Crystal, Space group, System, experimental value, Method, Result
orthorhombic Ga5PAs3Sb, Imm2, -, -, r²SCAN, lattice parameter a 4.043 angstrom; lattice constant b 4.044 angstrom; c lattice constant 28.58 angstrom; density 5.161 g/cm3; average nearest-neighbor distance 2.459 angstrom
CoAg4Cu5, P3m1, -, -, r²SCAN, lattice parameter a 2.716 angstrom; c lattice constant 21.90 angstrom; density 9.595 g/cm3; average nearest-neighbor distance 2.615 angstrom
Al4CO4, Cmc21, -, "a = 5.76, b = 8.537, c = 9.121 Å (diffraction, on the paper's own axes)", HSE06, lattice parameter a 5.734 angstrom; lattice constant b 8.552 angstrom; c lattice constant 9.095 angstrom; density 2.740 g/cm3; average nearest-neighbor distance 1.799 angstrom; shortest center-to-vertex distance in the C coordination polyhedron 1.898 angstrom
monoclinic TaMo2Te6, C2/m, -, -, r2SCAN+rVV10, lattice parameter a 15.52 angstrom; lattice constant b 3.570 angstrom; c lattice constant 9.649 angstrom; density 7.954 g/cm3; average nearest-neighbor distance 2.701 angstrom; angle between the a and c axes of the conventional cell 117.2 degrees
MnP-type NiGe, -, "(001) biaxial strain, ε = +2%", "NiGe (Pnma): a = 5.381, b = 3.428, c = 5.811 Å (on the paper's own axes)", r²SCAN, lattice parameter a 5.432 angstrom; lattice constant b 3.502 angstrom; c lattice constant 5.694 angstrom; density 8.053 g/cm3; average nearest-neighbor distance 2.336 angstrom; shortest center-to-vertex distance in the Ni coordination polyhedron 2.336 angstrom
trigonal Mo2S2SeTe, P3m1, "(0001) biaxial strain, ε = -3%", -, r2SCAN+D3(BJ), lattice parameter a 3.190 angstrom; c lattice constant 13.04 angstrom; density 6.683 g/cm3; average nearest-neighbor distance 2.462 angstrom; shortest center-to-vertex distance in the Te coordination polyhedron 2.693 angstrom; maximum first-shell bond length around tellurium 2.693 angstrom
β-W, -, +2% [111] uniaxial strain, "unstrained W (β (A15, Cr3Si type), Pm-3n): density = 19.1 g/cm³ (pycnometric); unstrained W (β-W (A15), Pm-3n): a = 5.048 Å (298 K, average of several determinations, X-ray diffraction)", r²SCAN, lattice parameter a 5.072 angstrom; density 18.73 g/cm3; average nearest-neighbor distance 2.605 angstrom; shortest center-to-vertex distance in the W coordination polyhedron 2.536 angstrom; maximum first-shell bond length around tungsten 3.149 angstrom; mean transverse strain ε_trans -0.672 %
monoclinic KTlO, C2/m, -, "a = 12.91, b = 3.625, c = 6.283 Å (on the paper's own axes)", PBEsol, lattice parameter a 12.83 angstrom; lattice constant b 3.605 angstrom; c lattice constant 6.239 angstrom; density 6.247 g/cm3; average nearest-neighbor distance 2.448 angstrom; angle between the a and c axes of the conventional cell 107.0 degrees
monoclinic Cd2Zn6SeSTe6, Cm, -, -, HSE06, lattice parameter a 28.27 angstrom; lattice constant b 4.326 angstrom; c lattice constant 7.488 angstrom; density 5.439 g/cm3; average nearest-neighbor distance 2.582 angstrom; angle between the a and c axes of the conventional cell 95.05 degrees
orthorhombic Ru3Ni, Pmm2, "(001) biaxial strain, ε = -1.5%", -, r²SCAN, lattice parameter a 2.654 angstrom; lattice constant b 4.118 angstrom; c lattice constant 4.635 angstrom; density 11.86 g/cm3; average nearest-neighbor distance 2.556 angstrom; shortest center-to-vertex distance in the Ni coordination polyhedron 2.538 angstrom
rhombohedral BaCrF6, R-3m, AFM stacking of FM (0001) layers, "BaCrF6 (R-3m): a = 7.328, c = 7.137 Å (diffraction)", r²SCAN, lattice parameter a 7.353 angstrom; c lattice constant 7.095 angstrom; density 4.549 g/cm3; average nearest-neighbor distance 1.951 angstrom
monoclinic Hf3SSe3Te2, Cm, "(100) biaxial strain, ε = -1.6%", -, r2SCAN+D3(BJ), lattice parameter a 14.41 angstrom; lattice constant b 3.744 angstrom; c lattice constant 9.164 angstrom; density 7.441 g/cm3; average nearest-neighbor distance 2.656 angstrom; shortest center-to-vertex distance in the S coordination polyhedron 2.522 angstrom
MnNi3Ga2, P-3m1, spins parallel, -, PBEsol, lattice parameter a 4.038 angstrom; c lattice constant 4.990 angstrom; density 8.728 g/cm3; average nearest-neighbor distance 2.446 angstrom
Nb2Re2S7Te, Pm, +1% uniaxial strain along [010], -, HSE06+D3, lattice parameter a 5.515 angstrom; lattice constant b 3.235 angstrom; c lattice constant 12.87 angstrom; density 6.582 g/cm3; average nearest-neighbor distance 2.407 angstrom; shortest center-to-vertex distance in the Re coordination polyhedron 2.370 angstrom
orthorhombic HfSTe, Aem2, -, -, r2SCAN+rVV10, lattice parameter a 13.03 angstrom; lattice constant b 3.805 angstrom; c lattice constant 6.562 angstrom; density 6.906 g/cm3; average nearest-neighbor distance 2.650 angstrom
tetragonal MnCoFe2, P4/mmm, +1.5% [001] uniaxial strain, -, PBEsol, lattice parameter a 2.750 angstrom; c lattice constant 5.727 angstrom; density 8.648 g/cm3; average nearest-neighbor distance 2.413 angstrom; shortest center-to-vertex distance in the Co coordination polyhedron 2.419 angstrom; maximum first-shell bond length around cobalt 2.419 angstrom